Computed values

## ZrCo2Ge2 (space group I4/mmm, No. 139)
r²SCAN results
atomic volume: 14 A^3/atom

## Ni5Ti (space group Cmmm, No. 65)
EAM (force field) results
atomic volume: 12 A^3/atom

## ordered K0.5Rb0.5BrF (space group Cmme, No. 67), periodic 2/2 multilayer
r²SCAN results
atomic volume: 25 A^3/atom

## ZrCa2SiO6 (space group P4/mmm, No. 123), periodic 1/1 multilayer
r²SCAN results
atomic volume: 12 A^3/atom

## K2InGaS4 (space group P1), 2 + 2 superlattice
GGA-PBEsol results
atomic volume: 32 A^3/atom

## Cu4ScGd (space group Pmma, No. 51), periodic 1/1 multilayer
GGA-PBEsol results
atomic volume: 16 A^3/atom

## InN (space group P42/mnm)
GAM results
atomic volume: 17 A^3/atom
experimental value: InN (P63mc): volume = 15.39 Å³/atom (diffraction)

## ordered In0.75Ga0.25Te0.25Se0.25S0.5 (space group Pm, No. 6), periodic 3/3 multilayer
GGA-PBEsol results
atomic volume: 25 A^3/atom

## ordered Mg0.5Zn0.5SnSb2 (space group I-4, No. 82), periodic 3/3 multilayer
GGA-PBEsol results
atomic volume: 33 A^3/atom

## ZnY3Mg2 (space group P-3m1, No. 164)
SevenNet-l3i5 (machine-learned potential) results
atomic volume: 26 A^3/atom

## ordered AlAs0.5P0.5 (space group P-3m1, No. 164), periodic 2/2 multilayer
r²SCAN results
atomic volume: 17 A^3/atom

## ordered CaMgTa0.5Nb0.5N3 (space group P1, No. 1), periodic 2/2 multilayer
GGA-PBEsol results
atomic volume: 14 A^3/atom

## rocksalt lead selenide
GGA-PBEsol results
atomic volume: 28 A^3/atom
experimental value: volume = 28.71 Å³/atom (diffraction)

## CoWTiNb (space group P4mm, No. 99)
r²SCAN results
atomic volume: 15 A^3/atom

## Rh3Zn3Ti2 (space group R-3m, No. 166), periodic 2/2 multilayer
r²SCAN results
atomic volume: 14 A^3/atom

## AlRe4W (space group F-43m, No. 216)
MACE-MPA-0 (machine-learned potential) results
atomic volume: 16 A^3/atom